## Mg2ZnCdPt2O8 [Imm2]
PBE0 results
remark: without LO-TO splitting
maximum zone-center phonon frequency (no LO-TO splitting): 700 cm^-1

## ordered In0.75Ga0.25Se0.5S0.5 [R3m, no. 160], (0001) biaxial strain, ε = -1%
PET-OMat-S+D3(BJ) (machine-learned potential) results
remark: without LO-TO splitting
maximum zone-center phonon frequency (no LO-TO splitting): 291 cm^-1

## Hg3CdSeTe3 [Pmm2]
SOGGA results
remark: without LO-TO splitting
maximum zone-center phonon frequency (no LO-TO splitting): 163 cm^-1

## Nb3CrMo4 [P4/mmm, no. 123], at the lattice parameters of Nb3TiMo4
PBEsol results
remark: without LO-TO splitting
maximum zone-center phonon frequency (no LO-TO splitting): 292 cm^-1

## gamma′-tetranickel nitride, (001) biaxial strain, ε = -1.2%
PBEsol results
remark: without LO-TO splitting
maximum zone-center phonon frequency (no LO-TO splitting): 613 cm^-1

## potassium bismuth sulfide [P-3m1, no. 164]
PBEsol results
remark: without LO-TO splitting
maximum zone-center phonon frequency (no LO-TO splitting): 252 cm^-1

## KLaBaF6 [P-6], on the lattice of KLaPbF6
HSE06 results
remark: without LO-TO splitting
maximum zone-center phonon frequency (no LO-TO splitting): 405 cm^-1

## W2MoC2Si [Amm2]
PBEsol results
remark: without LO-TO splitting
maximum zone-center phonon frequency (no LO-TO splitting): 650 cm^-1

## PtN2O2 [R-3m, no. 166], under 3 GPa
LDA results
remark: without LO-TO splitting
maximum zone-center phonon frequency (no LO-TO splitting): 2319 cm^-1

## AlSeCl7 [P1, no. 1], under 2 GPa
MACE-MPA-0+D3(BJ) (machine-learned potential) results
remark: without LO-TO splitting
maximum zone-center phonon frequency (no LO-TO splitting): 509 cm^-1

## 27R-silicon carbide, +2% [0001] uniaxial strain
r2SCAN results
remark: without LO-TO splitting
maximum zone-center phonon frequency (no LO-TO splitting): 929 cm^-1
measured: unstrained SiC (3-layer polytype, F-43m): highest zone-centre phonon 795 cm⁻¹ (Raman)

## WCu2 [I4/mmm, no. 139]
HSE06 results
remark: without LO-TO splitting
maximum zone-center phonon frequency (no LO-TO splitting): 231 cm^-1